Computed values

PBE+D3(BJ) predicts that CuGaI4 (No. 12) has an a of 13.51 Å, a lattice parameter b of 3.979 Å, a cell length c of 6.914 Å, a calculated density of 5.808 g/cc, an average distance from each atom to its closest neighbor of 2.804 Å and an angle β between the conventional lattice vectors a and c of 99.60 deg.

r2SCAN predicts that Zn substituting for B in cristobalite-type BPO4 (I-4) (20% Zn) has an a of 4.515 Å, a cell length c of 6.743 Å, a mean dopant-site bond length (CN = 4) of 1.872 Å and a relative change in volume per atom of 8.780 %.

PBEsol predicts that Sb replacing Ge (SbGe) (site 4 of 10) in Ge5Si3 (No. 156) (3.33% Sb-doped) has an a of 3.958 Å, a cell length c of 25.96 Å, a mean dopant-site bond length (CN = 4) of 2.608 Å and a relative change in volume per atom of 1.116 %.

PBE predicts that Si replacing Sb (SiSb) in Ga2PSb (No. 156) (site fraction 1/9) has an a of 4.090 Å, a cell length c of 6.832 Å, a mean dopant-site bond length (CN = 4) of 2.403 Å and a relative change in volume per atom of -2.040 %.

PBEsol predicts that In2AlN3 (No. 164) has an a of 3.140 Å and a cell length c of 15.56 Å.

In the lab, RbH (Fm-3m) shows a = 6.037 Å (rock salt, X-ray diffraction) and a density of 2.595 g/cm³ (rock-salt). PBEsol predicts that rock-salt RbH has an a of 5.927 Å, a calculated density of 2.759 g/cc, an average distance from each atom to its closest neighbor of 2.963 Å and an average distance d_avg from Rb to the 6 nearest atoms of 2.963 Å.

PBEsol predicts that TaNbN2 (No. 187) has an a of 2.951 Å, a cell length c of 5.537 Å, a calculated density of 12.01 g/cc, an average distance from each atom to its closest neighbor of 2.193 Å and an average distance d_avg from N to the 6 nearest atoms of 2.195 Å.

PBE predicts that Al3InGa2N6 (No. 1) has an a of 5.225 Å, a lattice parameter b of 5.592 Å and a cell length c of 5.594 Å.

PBEsol gives La substituting for Y in M'-YTaO4 (P2/c) (1 in 4) an a of 5.148 Å, a lattice parameter b of 5.493 Å, a cell length c of 5.334 Å, a mean dopant-site bond length (CN = 8) of 2.449 Å and a relative change in volume per atom of 3.094 %.

PBEsol gives Mo substituting for Nb in NbNi3 (Pmmn) (1 in 8) an a of 4.196 Å, a lattice parameter b of 5.037 Å, a cell length c of 4.482 Å, a mean dopant-site bond length (CN = 12) of 2.545 Å and a relative change in volume per atom of -0.500 %.

r2SCAN predicts that Ta substituting for Ti in Ti2CSn MAX phase (P63/mmc) (25% Ta) has an a of 3.168 Å, a cell length c of 13.83 Å, a mean dopant-site bond length (CN = 3) of 2.203 Å and a relative change in volume per atom of 0.716 %.

PBEsol predicts that ZrTi2N3 (No. 139) has an a of 3.079 Å, a cell length c of 13.02 Å, a calculated density of 6.162 g/cc, an average distance from each atom to its closest neighbor of 2.086 Å and a minimum interatomic distance of 2.041 Å.

r²SCAN+D3(BJ) predicts that ZrPtSe3Te (P3m1) has an a of 3.818 Å and a cell length c of 11.77 Å.

Measurements on ScTaN2 (P63/mmc) find a = 3.053, c = 10.569 Å (ScMN2-type (inverse MAX phase), powder X-ray diffraction). r2SCAN predicts that ScTaN2 (No. 194) has an a of 3.064 Å and a cell length c of 10.62 Å.

PBEsol gives ScAlN2 (No. 166) an a of 3.033 Å and a cell length c of 14.70 Å.

In experiments on HfZn2 (Fd-3m), a = 7.32 Å (experimental value quoted from Drašner and Blažina). r2SCAN predicts that C15 HfZn2 (No. 227) has an a of 7.278 Å.